DFT results

4H-SiC (No. 186), at 10 GPa
functional: GW (G0W0@PBEsol)
calculated VBM–CBM gap: 3.09 eV
experimental value: SiC (4H, P63mc) at ambient pressure: band gap 3.26 eV (below 5 K)

ordered Hf0.5Ti0.5B (No. 26)
functional: LAK
remark: doubtful: it includes the strain energy of another functional's geometry
formation energy: -0.78 eV per atom

Sc2CO (No. 187)
functional: GGA-PBE
average DOS within approximately ±0.2 eV of the Fermi level: 0.060 states/eV per atom

CdSiPSb (R3m)
functional: RPBE
volume: 27.5 A^3/atom

beta-Ni2As2O7
functional: r²SCAN
magnetization M: 0.00 Bohr magnetons per atom

LiAlZr2O6 (No. 25)
functional: GW (G0W0@PBE)
calculated minimum vertical band gap: 3.980 eV

AgMgAuSn (F-43m)
functional: revPBE
average DOS within approximately ±0.2 eV of the Fermi level: 0.349 states/eV per atom
⟨vF⟩: 8.753 10⁵ m/s

CuIn5Se8 (No. 111), +1% biaxial strain in the (001) plane
functional: GGA-PBEsol
volume: 27.3 A^3/atom

Mg6ZnSe7 (R-3m)
functional: GGA-PBE
volume: 20.7 A^3/atom

SnPbGe2 (No. 115), -1% biaxial strain in the (110) plane
functional: PW91
volume: 31.8 A^3/atom

Mg3Al2N4 (C2/c)
functional: PBE+D3(BJ)
volume: 10.7 A^3/atom

zinc-blende InP (F-43m)
functional: GGA-PBEsol
calculated VBM–CBM gap: 0.57 eV
experimental value: band gap 1.35 eV (sphalerite, at Γ)

WN (No. 139), +1.2% biaxial strain in the (001) plane
functional: DFT-LDA
average DOS within approximately ±0.2 eV of the Fermi level: 0.455 states/eV per atom
energy difference ΔE with respect to the unstrained lattice: 7.782 meV per atom
half-trace of the in-plane stress tensor (compression negative): 8.681 GPa

LuBiAl2O6 (No. 146), -2.4% biaxial strain in the (0001) plane
functional: GGA-PBE
volume: 10.5 A^3/atom

α-AlAsO4
functional: GGA-PBE
volume: 14.6 A^3/atom
experimental value: volume 13.61 Å³/atom (173 K, diffraction)

CeCdCuO4 (No. 107), +1% uniaxial strain along [110]
functional: r²SCAN
average DOS within approximately ±0.2 eV of the Fermi level: 0.122 states/eV per atom
energy difference ΔE with respect to the unstrained lattice: 0.990 meV per atom
tension-positive uniaxial stress: 2.785 GPa

ordered Ba0.5Sr0.5O (No. 166), -1.5% biaxial strain in the (0001) plane
functional: MACE-MPA-0 (machine-learned potential)
volume: 19.2 A^3/atom

MgCdZnO3 (No. 156)
functional: MACE-MPA-0 (machine-learned potential)
elastic tensor component C44: 20.13 GPa
Poisson's ratio (Hill): 0.379
polycrystalline longitudinal sound velocity: 5.292 km/s
shear sound speed (polycrystalline): 2.334 km/s
θD from elastic constants: 327.3 K

NiSiSb (No. 61)
functional: GGA-PBE
lattice parameter a: 6.135 angstrom
unit-cell parameter b: 6.214 angstrom
unit-cell parameter c: 10.83 angstrom

NaMnF4 (P21/c), no spin
functional: GGA-PBE
lattice parameter a: 5.995 angstrom
unit-cell parameter b: 4.857 angstrom
unit-cell parameter c: 5.431 angstrom
density ρ: 3.393 g/cc
mean NN distance: 1.952 angstrom
experimental value: NaMnF4 (P21/c): a = 5.736, b = 4.892, c = 5.748 Å (single crystal, single-crystal X-ray diffraction, on the paper's own axes)

rock-salt CdS (Fm-3m), +4.5% biaxial strain in the (001) plane
functional: r²SCAN
remark: without LO-TO splitting
ω_max(Γ): 211 cm^-1
experimental value: CdS (F-43m): highest zone-centre phonon 246 cm⁻¹ (film, 4.1 nm, 100 K, in situ resonant Raman)

ordered RuGe0.75Si0.25 (No. 146), -0.75% biaxial strain in the (0001) plane
functional: HSE06@PBE
remark: doubtful: the k-points may have missed a band edge, or a crossing of bands
calculated minimum vertical band gap: 0.416 eV

VPt2Se6 (No. 164)
functional: r2SCAN+rVV10
average DOS within approximately ±0.2 eV of the Fermi level: 0.388 states/eV per atom
electron spin polarization in an energy window around EF: 64.96 %
maximum spin magnetic moment on a single atom: 1.704 Bohr magnetons

MgAg6Cl8 (No. 225), +1.6% biaxial strain in the (110) plane
functional: GFN1-xTB (tight binding)
energy difference ΔE with respect to the unstrained lattice: 1.970 meV per atom
half-trace of the in-plane stress tensor (compression negative): 0.889 GPa